DFT results

In5Ga3Te8 (C2)
functional: r2SCAN meta-GGA
a: 12.02 Å
lattice parameter b: 7.054 Å
lattice parameter c: 12.07 Å
density: 5.854 g cm⁻³
⟨d_NN⟩: 2.774 Å
conventional unit cell angle β: 90.08 deg

Pb2TiRuO6 (#123)
functional: PET-OMat-S (machine-learned potential)
cell volume per atom: 12.5 Å^3/atom

CdHgSSe (R3m)
functional: HSE06 hybrid DFT
calculated minimum direct band gap: 0.457 eV

Ba2ZrTiO6 (#25), at p = 6 GPa
functional: DFT (PBEsol)
longest Ba–neighbour distance in the first coordination sphere: 2.941 Å
volumetric strain: -3.611 %

Al3GaSb2As2 (#35)
functional: DFT (PBEsol)
a: 8.363 Å
lattice parameter b: 8.365 Å
lattice parameter c: 5.923 Å
density: 4.360 g cm⁻³
⟨d_NN⟩: 2.528 Å
distance from antimony to the closest atom in its first coordination shell: 2.616 Å

NaGe2N3 (#36), uniaxially strained by -2.25% along [010], zero transverse strain
functional: HSE06@PBE
calculated minimum direct band gap: 3.930 eV

Li2ZnO2 (#14)
functional: DFT (PBE)
density: 3.447 g cm⁻³
⟨d_NN⟩: 1.917 Å
a: 7.137 Å
lattice parameter b: 5.798 Å
lattice parameter c: 5.182 Å
conventional unit cell angle β: 90.97 deg

In4Sb3P (#215)
functional: MACE-MPA-0+D3(BJ) (machine-learned potential)
remark: without LO-TO splitting
top zone-centre optical mode: 288 1/cm

CuAl (#187)
functional: rVV10
softest optical mode frequency at q = 0 (negative if unstable): 169.5 1/cm

Si
functional: GFN1-xTB (tight binding)
Voigt–Reuss–Hill shear modulus: 47.10 GPa
Young's modulus E in the Hill approximation: 119.0 GPa
stiffness matrix element C11: 129.4 GPa
stiffness matrix element C12: 61.32 GPa
stiffness matrix element C44: 58.53 GPa
Poisson's ratio (Voigt–Reuss–Hill average): 0.264
lab value: shear modulus 66.5 GPa, Young's modulus 161 GPa (polycrystal, polysilicon), C11 165.6 GPa (300 K), C12 63.9 GPa (diamond, 300 K), C44 79.6 GPa (diamond, single crystal, pure), Poisson's ratio 0.23 (substrate)

MnZnPI (Cm)
functional: DFT (PBE)
a: 7.052 Å
lattice parameter b: 4.208 Å
lattice parameter c: 7.505 Å
density: 4.362 g cm⁻³
⟨d_NN⟩: 2.427 Å
conventional unit cell angle β: 108.0 deg

Sr2MgIrO6 (#225)
functional: DFT (PBE)
DOS near E_F (about ±0.2 eV): 0.685 states/eV per atom

Sr2TiMnO6 (#123), ordering with P4/mmm symmetry, 33% of pairs unlike
functional: DFT-LDA
net magnetization: 0.30 μ_B/atom

Y6PtNi12Al4 (Im-3m)
functional: DFT (PBE)
net magnetization: 0.00 μ_B/atom

Ga5NP2As2 (#160)
functional: r2SCAN meta-GGA
a: 3.802 Å
lattice parameter c: 46.49 Å
density: 4.918 g cm⁻³
⟨d_NN⟩: 2.261 Å

GeSi3C3Sn (#156), +1.5% (0001) biaxial strain
functional: PET-OMAD-S (machine-learned potential)
cell volume per atom: 14.2 Å^3/atom

Co2Ni2GeSi (#187), at the lattice parameters of Ir2Ni2GeSi
functional: DFT (PBE)
⟨d_NN⟩: 2.420 Å
mean Co-site bond distance (CN = 14): 2.704 Å

TlAlPAs (R3m)
functional: DFT (PBEsol)
softest optical mode frequency at q = 0 (negative if unstable): 47.82 1/cm

TaNb4N5 (Amm2)
functional: PET-OMat-S (machine-learned potential)
softest optical mode frequency at q = 0 (negative if unstable): 107.7 1/cm

Cd2Hg2S3Te (P3m1)
functional: PET-OMat-S (machine-learned potential)
stiffness matrix element C44: 11.96 GPa

wurtzite InP
functional: DFT (PBE)
Voigt–Reuss–Hill shear modulus: 30.92 GPa
Young's modulus E in the Hill approximation: 78.98 GPa
stiffness matrix element C11: 103.8 GPa
stiffness matrix element C12: 41.86 GPa
stiffness matrix element C13: 30.43 GPa
lab value: InP (F-43m): shear modulus 33 GPa, Young's modulus 89 GPa

Gd3ReO7 (#63)
functional: PBE+U
cell volume per atom: 13.8 Å^3/atom
lab value: volume 13.27 Å³/atom (diffraction)

ZrPtS4 (#10), -1.6% (100) biaxial strain
functional: PBE+D3(BJ)-ATM
strain energy: 4.620 meV/atom
avg. in-plane stress (+ = tension): -2.361 GPa

Pd2GeSi (#11)
functional: optB88-vdW
DOS near E_F (about ±0.2 eV): 0.249 states/eV per atom